According to PET-MAD-S 1.6 (machine-learned potential), Ca4Nb4Sn3Ge in Amm2 has a volume of 24 Å³/atom.

At the rVV10 level, Mo3 S2 Se1 Te3 in Cm, No. 8 shows a volume of 23 Å³/atom.

According to DFT (LDA), Heusler CrRu2Sn (remark: not the ground state) has a volume of 14 Å³/atom.

According to r2SCAN+rVV10, Al1 Co3 Nb2 in P63/mmc, No. 194 has a volume of 13 Å³/atom.

According to DFT (r2SCAN), C2 Mg1 N4 Zn1 in P2/m, No. 10 has a volume of 11 Å³/atom.

When Ag1 Al1 (R-3m) is measured, the volume is 17.18 Å³/atom (diffraction). At the DFT (PBEsol) level, Ag1 Al1 in P4/nmm, No. 129 shows a volume of 16 Å³/atom.

At the DFT (PBEsol) level, Al1 As2 In2 Sb1 in Cm, No. 8 shows a volume of 28 Å³/atom.

According to DFT (PBEsol), Li1 O3 Ru1 in R3c, No. 161 has a volume of 9 Å³/atom.

According to EAM (force field), Co4CuPt3Ni6 in P1 has a volume of 12 Å³/atom.

At the PET-OMat-S (machine-learned potential) level, Ge5 Sb3 in Pm-3m, No. 221 shows a volume of 24 Å³/atom.

According to r2SCAN+D3(BJ), Sr4AsP3F4 in Cm has a volume of 19 Å³/atom.

According to DFT (PBEsol), Be1 Se1 Te2 Zn2 in Cm, No. 8 has a volume of 24 Å³/atom.